Computed values

Pd-Au compound PdAu (R-3m, rhombohedral), -1% equibiaxial strain in (10-10) by PET-OMAD-S (machine-learned potential) → volume 15.6 Å³/atom
HfSiO<sub>4</sub> (Cmmm, orthorhombic) by MACE-MPA-0 (machine-learned potential) → Hill shear modulus 129.8 GPa, VRH-averaged elastic modulus E 327.8 GPa, polycrystalline Poisson's ratio ν (Hill average) 0.263, longitudinal acoustic velocity (polycrystalline average) 7.408 km s⁻¹, aggregate shear-wave velocity V<sub>S</sub> 4.202 km s⁻¹, θ<sub>D</sub>^el 641.6 K [expt.: HfSiO4 (I41/amd): Young's modulus 297 GPa (powder, nanoindentation)]
ordered InTe0.25Se0.25S0.5 (Fmm2, orthorhombic) by SevenNet-0 (machine-learned potential) (remark: without LO-TO splitting) → highest phonon wavenumber at q = 0 (without LO–TO splitting) 287 cm-1
Mn-Ga compound Mn<sub>3</sub>Ga (P2<sub>1</sub>/m, monoclinic), +1% equibiaxial strain in (010) by r2SCAN (remark: doubtful: the run may have ended in a false, metastable or unconverged electronic or spin state) → magnetization M 0.00 Bohr magnetons per atom [expt.: unstrained Mn3Ga (D022, I4/mmm): saturation moment per atom 0.26 μB]
LaAl<sub>3</sub>O<sub>6</sub> (lanthanum aluminum oxide) (P3m1, trigonal) by PBE (remark: doubtful: it includes the strain energy of another functional's geometry) → formation enthalpy -2.55 eV atom⁻¹
CdI2-type SnSe<sub>2</sub>, uniaxial [0001] strain of -1.5% by PBE+D3(BJ) → volume 25.3 Å³/atom [expt.: unstrained SnSe2 (P-3m1): volume 25.64 Å³/atom (diffraction)]
YTe (yttrium telluride) (F-43m, cubic) by PBEsol → density of states within about 0.2 eV of the Fermi energy 0.720 states/eV per atom, mean magnitude of the group velocity on the Fermi surface 4.434 10⁵ m/s
SnGeS<sub>2</sub>, 2D form by PBE (remark: doubtful) → conduction band minimum below the vacuum level 3.66 eV
PtPdGeSi (P2<sub>1</sub>/m, monoclinic), +0.5% equibiaxial strain in (001) by PBE → volume 16.1 Å³/atom
cubic SrTiO<sub>3</sub> (Pm-3m, cubic), uniaxial [110] strain of +1.2% by PBEsol → crystal density 5.120 g/cc, ⟨d<sub>NN</sub>⟩ 2.109 Å, smallest first-neighbour distance of strontium 2.746 Å, distance from strontium to the furthest atom in its first coordination sphere 2.788 Å, mean transverse normal strain -0.280 % [expt.: unstrained SrTiO3 (Pm-3m): density 5.13 g/cm³ (specific gravity)]
Ti-Ta-Nb-Ru compound TiTa<sub>2</sub>Nb<sub>2</sub>Ru<sub>5</sub> (P4/mmm, tetragonal) by PBE → density of states within about 0.2 eV of the Fermi energy 0.916 states/eV per atom
TiC<sub>3</sub>O<sub>8</sub> (Cmmm, orthorhombic) by HSE06 → calculated minimum direct band gap 2.298 eV
ZrVSe2Te2 (Pm) by PBE+D3(BJ) → volume 23.8 Å³/atom
Hf3SnO8 (P-43m) by PBEsol (remark: without LO-TO splitting) → highest phonon wavenumber at q = 0 (without LO–TO splitting) 709 cm-1
Ba<sub>2</sub>ZrTiO<sub>6</sub> (barium zirconium titanium oxide) (Amm2, orthorhombic) by PBE (remark: doubtful) → smallest first-neighbour distance of barium 2.827 Å
Mg<sub>3</sub>HgSTe<sub>3</sub> (Pmm2, orthorhombic), uniaxial [100] strain of +1%, laterally clamped by PBEsol → directionally averaged hole effective mass (harmonic mean) 0.315 m₀, total energy per atom referenced to zero strain 0.570 meV atom⁻¹, uniaxial stress (+ tensile, − compressive) 0.588 GPa
Zn<sub>4</sub>ZrSb<sub>2</sub>As<sub>2</sub> (P4/mmm, tetragonal), -3% equibiaxial strain in (001) by PBE → calculated energy gap 0.00 eV
Zr2Se3S, sheet, -1.5% biaxial strain in its plane by PBE (remark: doubtful: the gap is so narrow that the bands may be inverted) → directionally averaged hole effective mass (harmonic mean) 0.171 m₀
NbZrO<sub>4</sub> (niobium zirconium oxide) (P-4m2, tetragonal) by PBEsol (remark: doubtful) → ⟨d<sub>NN</sub>⟩ 2.051 Å, average of the 4 shortest interatomic distances from the Nb site 2.036 Å
Nb-Sn compound NbSn<sub>2</sub> (Fddd, orthorhombic), uniaxial [001] strain of +2.4% by vdW-DF2 → density of states within about 0.4 eV of the Fermi energy 0.543 states/eV per atom
BaSnS<sub>2</sub> (barium tin sulfide) (P2<sub>1</sub>/c, monoclinic), uniaxial [010] strain of -1% by r2SCAN → calculated minimum direct band gap 2.146 eV [expt.: unstrained BaSnS2 (monoclinic, P21/c): band gap 2.4 eV]
Fe-Co-Ni compound Fe<sub>5</sub>CoNi<sub>4</sub> (P2/m, monoclinic), +1% equibiaxial strain in (001) by MEAM (force field) → volume 11.6 Å³/atom
Rb<sub>3</sub>CsCl<sub>3</sub>I (Pm-3m, cubic), uniaxial [110] strain of -2% by PBE → crystal density 2.985 g/cc, ⟨d<sub>NN</sub>⟩ 3.506 Å, smallest first-neighbour distance of chlorine 3.506 Å, distance from chlorine to the furthest atom in its first coordination sphere 3.524 Å, mean transverse normal strain 0.637 %
Mg-Bi compound Mg<sub>3</sub>Bi<sub>2</sub> (Pn-3m, cubic) by PBE → volume 32.0 Å³/atom
V4Ni8CuB2 (I-42m) by PBE → magnetization M 0.34 Bohr magnetons per atom
ZrMoN<sub>2</sub> (zirconium molybdenum nitride) (P-6m2, hexagonal), -0.5% equibiaxial strain in (0001) by PBEsol (remark: without LO-TO splitting) → highest phonon wavenumber at q = 0 (without LO–TO splitting) 630 cm-1
Pb<sub>2</sub>ZrSnO<sub>6</sub> (lead zirconium tin oxide) (Fm-3m, cubic) by PBE (remark: doubtful) → directionally averaged hole effective mass (harmonic mean) 1.585 m₀
KCaZrBiO6 (F-43m) by RPBE (remark: doubtful) → directionally averaged hole effective mass (harmonic mean) 1.419 m₀
Pd-Ni compound PdNi (P-6m2, hexagonal), +0.75% equibiaxial strain in (10-10) by LDA → magnetization M 0.51 Bohr magnetons per atom
Mg<sub>2</sub>ZrTiO<sub>6</sub> (magnesium zirconium titanium oxide) (P4/mmm, tetragonal), optimized at 5 GPa starting from Cmmm by PBE → calculated minimum direct band gap 1.209 eV
Hg<sub>2</sub>STe (P3m1, trigonal), uniaxial [0001] strain of +2% by Stillinger-Weber (force field) (remark: without LO-TO splitting) → highest phonon wavenumber at q = 0 (without LO–TO splitting) 328 cm-1
K<sub>6</sub>TaNbSe<sub>16</sub> (potassium tantalum niobium selenide) (C2, monoclinic), -1% equibiaxial strain in (001) by PBE → lattice parameter along the a axis 13.29 Å, lattice constant b 8.507 Å, unit-cell edge length c 13.57 Å, crystal density 3.897 g/cc, ⟨d<sub>NN</sub>⟩ 2.647 Å, smallest first-neighbour distance of niobium 2.664 Å